DFT results

TM run on In3PTe2 (I4/mmm) finished: energy of formation = -0.2 eV/atom
r²SCAN+D3(BJ) run on CsRbLi2HfSe4 (P2) finished: energy of formation = -1.5 eV/atom
r²SCAN+SOC run on W4Ta (I4/mmm, tetragonal) finished: energy of formation = -0.1 eV/atom
vdW-DF2 run on PoTeSe4 (P2/m) finished: energy of formation = 0.0 eV/atom
PBEsol run on BiMgRbCl6 (P312, trigonal) finished: energy of formation = -1.6 eV/atom
BEEF-vdW run on lithium niobate-type ZnGeO3 finished: energy of formation = -1.5 eV/atom
rev-vdW-DF2 run on In9Zr2Hf (Fmmm, orthorhombic) (remark: doubtful: it includes the strain energy of another functional's geometry) finished: energy of formation = -0.2 eV/atom
RPA@r²SCAN run on Sc3LaO6 (R3, rhombohedral) finished: energy of formation = -3.8 eV/atom
HSE06 run on CrTaNb (Imma, orthorhombic) finished: energy of formation = 0.4 eV/atom
PET-OMat-S (machine-learned potential) run on AlTaZrC (P6_3mc, hexagonal) finished: energy of formation = -0.6 eV/atom
AM05 run on Ni5Zr (Cmmm, orthorhombic) (remark: doubtful: it includes the strain energy of another functional's geometry) finished: energy of formation = -0.3 eV/atom; vs measured: Ni5Zr (F-43m): formation enthalpy = -210 kJ/mol
r2SCAN run on Al2InFe3 (P4/mmm, tetragonal) (remark: doubtful) finished: energy of formation = 0.0 eV/atom
rVV10 run on PdNiMnSe6 (P312, trigonal) (remark: not the ground state) finished: energy of formation = -0.3 eV/atom
LDA run on Pd2PtMg (P4/mmm, tetragonal) finished: energy of formation = -0.5 eV/atom
MACE-MPA-0 (machine-learned potential) run on GaInSb2O8 (P-1, triclinic) finished: energy of formation = -1.7 eV/atom
RPA@r²SCAN run on PtNi3Nb2 (C2, monoclinic) (remark: doubtful: it includes the strain energy of another functional's geometry) finished: energy of formation = -0.3 eV/atom